Calculated properties

Crystal & Symmetry & System & Method & Result & experiment \\
\hline
Pd2MnMg & R-3m, no. 166 & - & HSE06 hybrid DFT & theoretical band gap Eg 0.00 eV & - \\
ordered Cd0.2Zn0.8S0.4Se0.6 & Imm2, no. 44 & - & DFT-LDA & theoretical Eg^dir 0.988 eV & - \\
ordered In0.5Ga0.5P & P3m1, no. 156 & biaxially strained by +0.75% in the (0001) plane & AM05 & electron band mass 0.09 mₑ & In0.5Ga0.5P (alloy, F-43m): electron mass 0.092 m_e (film, optically detected cyclotron resonance) \\
CdZnPbO4 & P2/m & - & r2SCAN meta-GGA & optical absorption threshold at 10 per micron 2.341 eV; R(589 nm) 18.82 %; optical constant n at 589 nm 2.463; k at 589 nm 0.378; optical constant n at 193 nm 2.079; k at 193 nm 0.923 & - \\